MnPt₂Pd₆ (space group C2/m, #12) was studied in MACE-MPA-0 (machine-learned potential) (remark: not the ground state), where its volume equals 15.3 Å³ per atom.

Within r2SCAN meta-GGA, Au4Sn3Sb (space group Pmm2) is found to have a volume of 22.3 Å³ per atom.

LiHTe (space group Pmc2₁, #26) was studied in DFT-LDA, where its volume equals 21.1 Å³ per atom.

Within DFT (PBEsol), HfZr₂Au₂NiAl₃ (space group Amm2, #38) is found to have a volume of 17.2 Å³ per atom.

Within DFT (PBEsol), TiMo3 (space group Fm-3m) is found to have a volume of 15.2 Å³ per atom.

chalcopyrite BeGeN₂ was studied in DFT (PBEsol), where its volume equals 9.2 Å³ per atom.

RhNiSiGe₃ (space group Cm, #8) was studied in r2SCAN meta-GGA, where its volume equals 15.6 Å³ per atom.

V₅Ru₃ (space group Cmmm, #65) was studied in PET-OMat-S (machine-learned potential), where its volume equals 13.5 Å³ per atom.

W5Al (space group C2/m) was studied in SevenNet-0 (machine-learned potential), where its volume equals 16.0 Å³ per atom.

Ni2AuCuPb4 (space group P2/m) was studied in MACE-MPA-0 (machine-learned potential), where its volume equals 21.7 Å³ per atom.

CaSnO3 (space group Cmcm) was studied in PET-OMAD-S (machine-learned potential), where its volume equals 12.1 Å³ per atom. When CaSnO3 (Pm-3m) is measured, the volume is 10.97 Å³/atom (diffraction).

Within PET-OMat-S (machine-learned potential), MnCo₄Ni₈ (space group C2/m, #12) is found to have a volume of 10.9 Å³ per atom.

Within DFT (PBEsol), Sc₄CNSeS (space group P2/m, #10) is found to have a volume of 14.8 Å³ per atom.

TlTaSe₃ (space group Pnma, #62) was studied in DFT (PBEsol), where its volume equals 25.0 Å³ per atom.

Within PET-OMAD-S+D3(BJ) (machine-learned potential), ZrS₂IBr (space group P1̄, #2) is found to have a volume of 25.4 Å³ per atom.

Ti₃V₃Pt₂ (space group R32, #155) was studied in r²SCAN-L, where its volume equals 14.8 Å³ per atom.

CuAl2-type Ta₂Ni was studied in DFT (PBEsol), where its volume equals 15.2 Å³ per atom. In experiments on it, the volume is 15.69 Å³/atom (diffraction).

Within PET-OMAD-S (machine-learned potential), Al₅P₂As₂Sb (space group Cm, #8) is found to have a volume of 22.9 Å³ per atom.

Ba2SrMnO6 (space group Fm-3m) was studied in DFT (PBEsol), where its volume equals 14.6 Å³ per atom.

Within PET-OMat-S (machine-learned potential), HfSc₂Ru₄In (space group C2/m, #12) is found to have a volume of 16.7 Å³ per atom.

Within DFT (PBEsol), GdNi4In (space group F-43m) is found to have a volume of 14.1 Å³ per atom.

Within HSE06 hybrid DFT, SrInAlTe₄ (space group P4/nbm, #125) is found to have a volume of 35.5 Å³ per atom.

Li₂NbF₆ (space group C2/m, #12) was studied in r2SCAN meta-GGA, where its volume equals 10.6 Å³ per atom. In the lab, Li2NbF6 (P-31m) shows a volume of 10.95 Å³/atom (diffraction).

Y3LuW4N12 (space group C2) was studied in HSE06 hybrid DFT, where its volume equals 15.1 Å³ per atom.